First-principles data

| Formula | Symmetry | System | experiment | Method | Result |
|---|---|---|---|---|---|
| orthorhombic Li4CaB2O6 | Pnnm | - | - | HSE06@PBE | calculated minimum direct band gap 6.513 eV |
| orthorhombic In2AlGaN2As2 | Fmm2 | - | - | PBE | near-Fermi-level density of states (DOS, window half-width ≈ 0.2 eV) 0.239 states/eV per atom |
| SiGe | P3m1 | - | Si0.5Ge0.5 (alloy, amorphous): optical gap 1.45 eV (film, hydrogenated a-Si,Ge:H, about 50 at.% Ge, glow discharge, Tauc plot) | HSE06 | calculated band gap 1.00 eV |
| CuAl2-type CrSb2 | - | AFM stacking of FM (100) layers | CrSb2 (I4/mcm): saturation moment per atom 0.4 μB (saturation moment) | PBEsol | magnetic moment 0.00 μB/atom |
| cubic PbTiO3 | Pm-3m | started as Pmmm | - | HSE03 | calculated band gap 2.47 eV |
| monoclinic SnGeC2 | Cm | - | - | HSE06@PBE | calculated minimum direct band gap 2.814 eV |
| SnGeN2 | Ima2 | -1.5% biaxial strain in the (010) plane | - | PBE | calculated minimum direct band gap 1.449 eV |
| tetragonal Ba3TaTi2O9 | P4/mmm | (001) in-plane biaxial strain of +1% | - | r²SCAN | a-axis length 4.075 angstrom; c-axis lattice parameter 12.07 angstrom; ρ 6.898 g/cm3; mean nearest-neighbor separation 2.162 angstrom; distance from tantalum to the closest atom in its first coordination shell 1.983 angstrom; maximum distance from Ta to its first-shell neighbors 2.037 angstrom |
| LaGaSc2O6 | R3 | -1.2% biaxial strain in the (10-10) plane | - | PET-OMAD-S+D3(BJ) (machine-learned potential) | E_strained − E_unstrained 2.389 meV atom⁻¹; avg. in-plane stress (+ = tension) -2.393 GPa |
| hexagonal InTe | P6_3/mmc | - | InTe (Fm-3m): volume 29.22 Å³/atom (diffraction) | LDA | mean atomic volume 33.4 Å³/atom |
| zinc-blende GaN | - | - | electronic permittivity 5.35 (zinc blende, single crystal, 300 K) | PBEsol | ε_∞ (isotropic average) 6.010 |
| cubic Cd4Te3Se | P-43m | - | - | LDA | a-axis length 6.324 angstrom; ρ 5.985 g/cm3; mean nearest-neighbor separation 2.691 angstrom; distance from selenium to the closest atom in its first coordination shell 2.642 angstrom; maximum distance from Se to its first-shell neighbors 2.642 angstrom |